Computed values

vdW-DF3-opt2 gives SbPTeSe₂ [Cm, monoclinic] (cell parameters taken from SbAsTeSe₂) a calculated band gap of 0.00 eV. DFT-LDA predicts that InSc₂N₃ [P2/m, monoclinic] has a calculated band gap of 0.70 eV. TASK predicts that Rb2Zn2OSe2 [C2/m] (-1% uniaxial strain along [100]) has a calculated band gap of 3.86 eV. vdW-DF3-opt1 predicts that Zn₃Cd₂MgO₆ [R3, rhombohedral] has a calculated band gap of 0.65 eV. HSE06 hybrid DFT gives Na2CO3 [P63/mcm] a calculated band gap of 6.30 eV. r2SCAN meta-GGA gives Ga₂Zn₂Ba₂Sr [R3̄m, rhombohedral] a calculated band gap of 0.00 eV. HSE06 hybrid DFT predicts that In₂MgGeN₄ [I4̄2m, tetragonal] has a calculated band gap of 1.95 eV. HSE06 hybrid DFT predicts that CdPt₂Ca₂ [Immm, orthorhombic] has a calculated band gap of 0.00 eV. rSCAN gives Ga₃BP₄ [P4̄m2, tetragonal] (+1.5% (001) biaxial strain) a calculated band gap of 0.89 eV. HISS gives VBi₂CuO₆ [C2/m, monoclinic] (remark: doubtful: a missing or small moment may come from starting with too little spin, or none) a calculated band gap of 1.60 eV. DFT-LDA gives ZnCoHf₂Ge₂ [P3m1, trigonal] a calculated band gap of 0.00 eV. GW (G₀W₀@r²SCAN) predicts that GaIn4As5 [Imm2] has a calculated band gap of 0.45 eV. When In0.8Ga0.2As (alloy, zinc blende, F-43m) is measured, the band gap is 0.51 eV (film, 300 K, photoluminescence). HSE06 hybrid DFT predicts that ZnCuAg₂ [P4mm, tetragonal] (cell parameters taken from Ir₂CuZn) has a calculated band gap of 0.00 eV. HISS gives ordered Hg₀.₅Zn₀.₅S [I4̄2d, tetragonal] (at a pressure of 4.5 GPa) a calculated band gap of 2.27 eV. HSE06 hybrid DFT gives Pb4SSe2Te [C2/m] a calculated band gap of 0.89 eV. BLYP gives 2H delafossite CuYO₂ ((0001) biaxial strain, ε_∥ = +1%, ε_⊥ = 0) a calculated band gap of 2.66 eV. In the lab, unstrained CuYO2 (phase not stated) shows an optical gap of 3.5 eV.